Within rev-vdW-DF2, monoclinic Ge4STe3 [Pm, monoclinic] is found to have a calculated min. direct gap of 0.374 eV.
In experiments on unstrained MgSiO3 (enstatite, Pbca), the band gap is 8.8 eV (300 K, normal-incidence specular reflectance). Within HSE06@PBE, MgSiO3 [Pbcn] (-4.5% biaxial strain in the (010) plane) is found to have a calculated min. direct gap of 6.852 eV.
As measured, Si3N4 (Fd-3m) has a band gap of 5.05 eV. willemite-II Si3N4 [I-43d] was studied in GLLB-SC, where its calculated min. direct gap equals 7.087 eV.
Within hybrid DFT (HSE06), Na2SeO4 [Fddd] (+0.8% uniaxial strain along [001]) is found to have a calculated min. direct gap of 5.314 eV.
As measured, Ga3AlN4 (alloy, P63mc) has a band gap of 3.95 eV (film, 106 nm, 300 K, spectroscopic ellipsometry). Within HSE03, Ga3AlN4 [Pm] is found to have a calculated min. direct gap of 3.510 eV.
Within HSE06@PBE, InAl2GaS6 [R3] is found to have a calculated min. direct gap of 2.960 eV.
tetragonal La2O2Te [I4/mmm, tetragonal] was studied in DFT (r2SCAN), where its calculated min. direct gap equals 2.595 eV.
Sr2ZrTiO6 [Pmm2] (on the lattice of Ba2ZrTiO6) was studied in hybrid DFT (HSE06), where its calculated min. direct gap equals 4.295 eV.
Experiment gives unstrained PbBr2 (Pnma) a band gap of 4.1 eV (8 K, two-photon excitation spectroscopy). Within GW (G0W0@LDA), PbBr2 [Cmce] (+1% biaxial strain in the (001) plane) is found to have a calculated min. direct gap of 3.841 eV.
trigonal intermetallic BaMg2Bi2 [P-3m1, trigonal] was studied in DFT (PBE), where its calculated min. direct gap equals 0.472 eV.
In experiments on unstrained HgS (hexagonal, P3121), the band gap is 2.0 eV (300 K). Within PBE+D3(BJ), cinnabar (HgS) [P3_221, trigonal] (-2.25% biaxial strain in the (10-10) plane, other dimensions held) is found to have a calculated min. direct gap of 1.098 eV.
monoclinic gallium aluminum nitride (GaAlN2) [Cm, monoclinic] (+2.4% biaxial strain in the (001) plane, other dimensions held) was studied in BLYP, where its calculated min. direct gap equals 2.553 eV.
In the lab, GeO2 (P42/mnm) shows a band gap of 4.68 eV (rutile). rutile GeO2 [P42/mnm] was studied in HSE06@PBE, where its calculated min. direct gap equals 3.463 eV.
Within DFT (PBE), CdZn5S6 [P3m1] (+3% biaxial strain in the (0001) plane) is found to have a calculated min. direct gap of 1.518 eV.
Ca5Ga2As6 [Pbam] (-2.4% biaxial strain in the (100) plane) was studied in PBE0, where its calculated min. direct gap equals 1.463 eV.
Within HSE06@PBE, beta-Ge3N4 [P6_3/m, hexagonal] is found to have a calculated min. direct gap of 3.635 eV.